Simulation summary

Formula & Symmetry & Case & Theory & Average volume per atom [Å^3/atom] & expt. \\
\hline
cupric oxide & P4₂/mmc & at 6 GPa & PET-MAD-S 1.6 (machine-learned potential) & 10.3 & CuO (C2/c) at ambient pressure: volume = 9.85 Å³/atom (diffraction) \\